Simulation summary

Al2BAs3 in I-4m2, lattice parameters set to Al2BP3 values by RPBE -> theoretical band-gap energy 0.66 eV
TiCu2Ga in Fm-3m by WC -> theoretical band-gap energy 0.00 eV
ordered Nb0.5Ta0.5Mo in Fm-3m, lattice parameters set to NbWMo2 values by revPBE -> theoretical band-gap energy 0.00 eV
ordered Mg0.5Hg0.5S in P-4m2, -3% [001] uniaxial strain by PBE0 -> theoretical band-gap energy 2.88 eV
AlN (aluminium nitride) by hybrid DFT (HSE06) -> theoretical band-gap energy 5.54 eV [measured: band gap 6.2 eV (2H, direct)]
Mg3STe2 in I-4m2 by DFT-PBEsol -> theoretical band-gap energy 2.02 eV
α-ThSi2-type lanthanum disilicide in I4_1/amd, lattice parameters set to SrSi2 values by DFT-PBEsol -> theoretical band-gap energy 0.00 eV [measured: unstrained LaSi2 (tetragonal, I41/amd): band gap 0 eV (a metal, no gap)]
Nowotny–Juza lithium zinc phosphide by DFT (LDA) -> theoretical band-gap energy 1.09 eV [measured: band gap 2.04 eV (direct)]
β-elemental tin by LDA (VWN) -> theoretical band-gap energy 0.00 eV [measured: band gap 0 eV (a metal, no gap)]
Li3Sb (trilithium antimonide) in Fm-3m, -1.5% [111] uniaxial strain by LDA (VWN) -> theoretical band-gap energy 0.69 eV [measured: unstrained Li3Sb (β, Fm-3m): band gap 1.25 eV]
Cs2AgSbCl6 double perovskite in Fm-3m by DFT (LDA) -> theoretical band-gap energy 1.14 eV
GaAlN2 in P4/mmm, at 5 GPa by GW (G₀W₀@PBEsol) -> theoretical band-gap energy 2.54 eV
LaRu2Si2 in I4/mmm, lattice parameters set to LaNi2Si2 values by DFT (r2SCAN) -> theoretical band-gap energy 0.00 eV [measured: unstrained LaRu2Si2 (ThCr2Si2 type, I4/mmm): band gap 0 eV (a metal, no gap)]
MgZnO2 in P3m1 by DFT (LDA) -> theoretical band-gap energy 1.75 eV [measured: Mg0.5Zn0.5O (alloy): band gap 4.5 eV (film)]
Pt (platinum), +1.5% [110] uniaxial strain by DFT (LDA) -> theoretical band-gap energy 0.00 eV [measured: unstrained Pt (Fm-3m): band gap 0 eV (a metal, no gap)]
antifluorite sodium monosulfide in Fm-3m by PBE0 -> theoretical band-gap energy 4.21 eV
half-Heusler ScAuSn by HSEsol -> theoretical band-gap energy 0.32 eV
InGa2AlAs4 in P-4m2 by HSE06@PBE -> theoretical band-gap energy 1.15 eV
CdTe (cadmium(II) telluride) by GW (G₀W₀@PBE) -> theoretical band-gap energy 1.45 eV [measured: band gap 1.44 eV]
hexagonal close-packed titanium, biaxial ε_∥ = -3.6%, (0001) plane by WC -> theoretical band-gap energy 0.00 eV [measured: unstrained Ti (P63/mmc): band gap 0 eV (a metal, no gap)]
LiCuO2 in C2/m by hybrid DFT (HSE06) -> theoretical band-gap energy 2.25 eV
defect chalcopyrite CdGa2S4 in I-4 by HSEsol -> theoretical band-gap energy 3.28 eV [measured: band gap 3.44 eV (defect chalcopyrite, 298 K)]
InBN2 in P-4m2, +1% biaxial (001) strain at constant perpendicular cell length by GW (G₀W₀@PBEsol) -> theoretical band-gap energy 1.58 eV
LaIrSi3 in I4mm, biaxial ε_∥ = +2%, (001) plane by DFT (r2SCAN) -> theoretical band-gap energy 0.00 eV [measured: unstrained LaIrSi3 (I4mm): band gap 0 eV (a metal, no gap)]